Computed values

According to r2SCAN, LiNbWO6 [P-421m] has an electron density of states mass of 4.6 m_e, an effective density of conduction states at 300 K of 2.5e+20 per cm³, a distance to the next conduction band of 0.00 eV, a hole mass of 2.9 m_e, a hole density of states mass of 2.9 m_e and an effective density of valence states at 300 K of 1.2e+20 per cm³.
At the r2SCAN level, intermetallic Ba8CuAg2 [C2/m, monoclinic] shows a volume of 44 Å³/atom.
According to r2SCAN, intermetallic Ba2MgAu4In3 [P-4m2, tetragonal] has a resistivity times mean free path along worst axis of 20.2 ×10⁻¹⁶ Ω m².
At the r2SCAN+rVV10 level, PdN2F3 [C2/m, monoclinic] shows a gap slope with pressure of -36.2 meV/GPa, a computed gap slope with log volume of 0.63 eV, a computed least direct gap slope with log volume of 0.75 eV, a log moment slope with log volume of 0.40 and a hydrostatic bulk modulus of 17.4 GPa.
According to r2SCAN, Na3Y3B4O12 [P63mc, hexagonal] has a volume of 14 Å³/atom. Experimentally, Na3Y3B4O12 (P63mc) has a volume of 13.59 Å³/atom (293 K, diffraction).
According to HSE06, C4H4N4O8 [P-1, triclinic] has a computed band gap of 5.3 eV.
At the r2SCAN level, Ca8Ga2Ge (calcium gallium germanide) [C2/m, monoclinic] shows an electrons per atom (filled shells, Ge 4p) of 4.3 and a band centre from the Fermi level (filled shells, Ge 4p) of -1.92 eV.
According to r2SCAN+rVV10, PuSn2Sb (plutonium tin antimonide) [P4/mmm, tetragonal] has an electrons per atom (filled shells, Pu 6d) of 2.6, a band centre from the Fermi level (filled shells, Pu 6d) of -4.00 eV, an electrons per atom (filled shells, Pu 5f) of 5.7, a band centre from the Fermi level (filled shells, Pu 5f) of -0.79 eV, an electrons per atom (filled shells, Sn 5s) of 1.4 and a band centre from the Fermi level (filled shells, Sn 5s) of -7.04 eV.